Simulation summary

With HSE06, we obtain for K substituting for Ba in BaMg2Si2 [I4/mmm] (1 in 5) a substitutional energy of 1.48 eV.
With rVV10, we obtain for a sheet of TaSn4S5Se5 [Cm] (2 layers) a cleavage energy of 0.37 J m⁻².
Calculations on AuIn3 [Pmmn] with PBEsol (remark: doubtful) yield a DOS within ~0.2 eV of EF of 0.410 states/eV per atom.
With LDA, we obtain for Se substituting for Te (4-fold site) in Zr4BTe4 [C2/m] (1 in 12) (remark: doubtful: it includes the strain energy of another functional's geometry) a substitutional energy of -0.80 eV.
Calculations on the Ta_Nb defect (12-fold site) in Nb5Te4 [#87] (substitution level 1/15) with optB88-vdW (remark: doubtful: it includes the strain energy of another functional's geometry) yield a substitutional energy of 0.18 eV.
With r²SCAN, we obtain for Ca4InSb(101) surface [#123] (4.3-Å-thick slab) an electron affinity χ of 2.08 eV.
With HSE06, we obtain for Cl substituting for N in wurtzite AlN [P63mc] (1 in 36) a substitutional energy of 8.73 eV.
Calculations on the (11-20) face of barium hexafluoroplumbate(IV) [#148] (11.1-Å-thick slab) with mBEEF yield a VBM depth below vacuum of 9.87 eV.
With r²SCAN, we obtain for Ba4AgAuO6 [#63] a formation energy from the elements of -2.09 eV per atom.
With HSE06, we obtain for the (100) surface of RhCuSe4 [P2/m] (4.8 Å film) a DOS within ~0.2 eV of EF of 0.533 states/eV per atom.
With HISS, we obtain for ordered In0.5Al0.5S [#12] a DOS within ~0.4 eV of EF of 0.023 states/eV per atom.
Calculations on the Cl_Se defect (site 1 of 3) in La6BiSe5 [#12] (substitution level 1/15) with LDA yield a DOS within ~0.4 eV of EF of 0.517 states/eV per atom.
With r²SCAN, we obtain for Sc3BiSeS5 [#11] a ρ of 4.493 g/cm3, a mean distance to the closest neighbouring atom of 2.620 Å, a unit-cell edge length a of 10.83 Å, a lattice parameter b of 3.850 Å, a unit cell dimension c of 10.95 Å and a β (conventional cell) of 109.4 degrees.
With r²SCAN, we obtain for ordered MgTe0.5S0.5 [#65] a formation energy from the elements of -1.31 eV per atom.
Calculations on ordered Ba0.5Sr0.5MgBi2(100) surface [#107] (6.9-Å-thick slab) with PBEsol yield a work function φ of 3.90 eV.
Calculations on ordered Hg0.5Zn0.5O(110) surface [#122] (3.5-Å-thick slab) with r²SCAN yield a γ_surf of 0.53 J m⁻².
With PET-MAD-S 1.6+D3(BJ) (machine-learned potential), we obtain for At [Cmce] (remark: doubtful: it relaxed to a cell whose proportions differ from the given one's by over 8%) an average volume per atom of 45.8 Å³/atom.
With rVV10, we obtain for a neutral S vacancy (site 3 of 3) in Pt2S3 [R-3m] (40-atom cell) (remark: doubtful: the average over energy may be far from the value at the Fermi level itself, and can even change the other way) a DOS within ~0.4 eV of EF of 0.264 states/eV per atom.
With PBEsol, we obtain for Mg3HfZr2Ni3 [#38] a DOS within ~0.4 eV of EF of 0.855 states/eV per atom and an energy relative to the composition-weighted average of MgZrNi and MgHfNi in their P-62m forms of 0.026 meV per atom.
With r²SCAN, we obtain for the (010) surface of Nb2Co3Cu [Ama2] (8.2 Å film) a mean distance to the closest neighbouring atom of 2.466 Å, a geometric slab thickness excluding atomic radii of 6.775 Å and a minimum distance between any two atoms of 2.299 Å.
With AM05, we obtain for the Al_C defect in Ba3RhC3N3 [#176] (substitution level 1/12) (remark: doubtful: it includes the strain energy of another functional's geometry) a substitutional energy of 1.77 eV.
Calculations on the Sn_Ge defect in Sr2AlGeAs [#2] (substitution level 1/6) with HSE06 yield a unit-cell edge length a of 4.322 Å, a lattice parameter b of 7.693 Å, a unit cell dimension c of 9.490 Å, a mean distance between the dopant and its 2 nearest neighbours of 2.701 Å and a relative change in mean atomic volume of 1.277 %.
With HSE06, we obtain for CoCuAl [#11] (remark: doubtful: it includes the strain energy of another functional's geometry) a formation energy from the elements of -0.26 eV per atom.
With PBEsol, we obtain for Gd2OS2(010) surface [#14] (10.4-Å-thick slab) an electron affinity χ of 3.82 eV.
Calculations on Li2CaAg2As2(10-11) surface [#166] (7.5-Å-thick slab) with r²SCAN yield a γ_surf of 0.83 J m⁻².
Calculations on the V_Br^{0} defect (site 1 of 2) in Na2AgSbBr6 [#146] (pure-element reservoirs, 40-atom supercell) with PBEsol yield a formation energy of 2.52 eV.
With HSE12s, we obtain for CaMgAg4Au [I-4m2] a DOS within ~0.4 eV of EF of 0.334 states/eV per atom and an energy relative to the composition-weighted average of CaMgAg5 and CaMgAu5 in their I-4m2 forms of -0.244 meV per atom.
Calculations on Cd substituting for Ga in UGa3 [Pm-3m] (1 in 24) with r²SCAN yield a DOS within ~0.4 eV of EF of 0.464 states/eV per atom, a total magnetic moment per cell of 0.000 μ_B and a largest atomic spin magnetic moment of 2.379 μ_B.
With HISS, we obtain for Li2EuGeS4(100) surface [#121] (6.5-Å-thick slab) an electron affinity χ of 3.61 eV.
With r²SCAN+D3(BJ), we obtain for Hf3VS8 [#10] a DOS within ~0.4 eV of EF of 0.239 states/eV per atom, a spin polarisation near the Fermi level of 73.71 % and a largest atomic spin magnetic moment of 1.228 μ_B.
With LDA, we obtain for a two-dimensional (2D) nanosheet of ordered HfS0.5Se1.5 [#11] (layer count 1) a VBM depth below vacuum of 5.89 eV.
Calculations on BaZrN2 [#129] with LDA yield a calculated lowest direct band-gap energy E_dir of 1.007 eV. As measured, BaZrN2 (P4/nmm) has a smallest direct gap of 1.99 eV (298 K, diffuse reflectance).